formula & symmetry & system & functional & theoretical band gap [eV] & measured \\
\hline
SnIn$_{5}$Sb$_{3}$Te & P1, No. 1 & - & BEEF-vdW & 0.0 & - \\
Ta$_{2}$Ti & I4/mmm, No. 139 & - & vdW-DF-C09 & 0.0 & - \\
LiBaGaP2 & C2/m & (100) surface, 16.2 Å film & HSE12 & 1.4 & - \\
(10$\bar{1}$1)-oriented Ni$_{6}$VGe$_{6}$ surface & P6/mmm, No. 191 & slab thickness = 11.3 Å & DFT-PBEsol & 0.0 & - \\
(100)-oriented CuFrO surface & Cmcm, No. 63 & slab thickness = 6.1 Å & MS0 & 1.0 & - \\
(010)-oriented marcasite-type Bi$_{2}$Pt surface & - & slab thickness = 10.2 Å & HISS+SOC & 0.0 & bulk Bi2Pt (Pa-3): band gap = 0 eV (a metal, no gap) \\
(11$\bar{2}$0)-oriented TlLiKSb surface & R3m, No. 160 & slab thickness = 9.4 Å & HSE12 & 1.0 & - \\
SnCaSr & - & slab model of the (110) surface, approximately 11 Å thick & DFT-HSE06 & 0.9 & - \\
Be$_{2}$SiCN$_{4}$ & I$\bar{4}$, No. 82 & - & DFT (LDA) & 3.6 & - \\
(100)-oriented NiRhYB$_{2}$C surface & I$\bar{4}$m2, No. 119 & slab thickness = 7.2 Å & DFT-HSE06 & 0.0 & - \\
Ni$_{2}$MgSi$_{2}$ & - & slab model of the (100) surface, ≈11-Å-thick layer with the outermost Mg substituted by In, indices in the ordered crystal's lattice basis & mBEEF & 0.0 & - \\
(110)-oriented CrMo surface & Pm$\bar{3}$m, No. 221 & slab thickness = 12.7 Å & MS-PBEl & 0.0 & - \\
(001)-oriented InBr$_{2}$ surface & Pnna, No. 52 & slab thickness = 15.5 Å & DFT-r2SCAN & 2.8 & - \\
CsK3H4S2Se2 & P1 & - & DFT-HSE06 & 3.9 & - \\
Mg4RhCu & I422 & - & rMS-RPBEl & 0.0 & - \\
Z-phase CrNbN & - & - & HISS & 0.0 & - \\
(001)-oriented Al$_{6}$CuRh$_{5}$ surface & Immm, No. 71 & slab thickness = 12.8 Å & vdW-DF3-opt1 & 0.0 & - \\
PdBaO$_{3}$ & P6$_{3}$mc, No. 186 & - & TPSS & 1.8 & - \\
ordered MgS$_{0.2}$Se$_{0.8}$ & Imm2, No. 44 & - & DD-PBE0 & 4.1 & - \\
(010)-oriented ordered AlP$_{0.6}$As$_{0.4}$ surface & Cm, No. 8 & slab thickness = 7.8 Å & DFT-PBEsol & 1.2 & - \\
Pt$_{2}$B & - & slab model of the (010) surface, approx. thickness 8 Å, Pd instead of the outermost Pt & TM & 0.0 & - \\
BiPbAsO$_{6}$ & P312, No. 149 & - & DFT-PBEsol & 0.7 & - \\
(11$\bar{2}$0)-oriented NiPdF$_{2}$ surface & R$\bar{3}$m, No. 166 & slab thickness = 8.6 Å & DFT-PBEsol & 0.0 & - \\
(100)-oriented NiRb$_{2}$As$_{2}$ surface & Cmcm, No. 63 & slab thickness = 6.8 Å & HISS & 1.5 & - \\
(110)-oriented L21 Ru$_{2}$TiGe surface & - & slab thickness = 10.6 Å & DFT-HSE06 & 0.0 & - \\
Hf5Ru6Sn & Immm & (001) surface, 13.6 Å film & r²SCAN+SOC & 0.0 & - \\
TlI3 & Pnma & (001) surface, 14.4 Å film & DFT-HSE06 & 2.7 & - \\
Mg2Si & Fm-3m & (311) surface, 5.7 Å film & HSE12s & 0.0 & bulk Mg2Si (antifluorite, Fm-3m): band gap = 0.77 eV (0 K, indirect) \\
ordered Cs$_{0.5}$K$_{0.5}$NaTe & P2$_{1}$/m, No. 11 & - & DFT-HSE06 & 2.7 & - \\
ordered W$_{0.5}$Mo$_{0.5}$S$_{0.5}$Se$_{1.5}$ & P2$_{1}$/m, No. 11 & two-dimensional crystal, 1-layer & DFT (LDA) & 1.6 & - \\
Cs2Rh2SeS3 & Cm & - & DFT-HSE06 & 2.0 & - \\
SnTe & Pnma, No. 62 & two-dimensional crystal, 3-layer slab & DFT-HSE06 & 0.9 & SnTe (ferroelectric distorted rock salt, 1 unit cell thick, Fm-3m): band gap = 1.5 eV (few layers, film, 0.63 nm, (001) face, 4.7 K, scanning tunneling spectroscopy) \\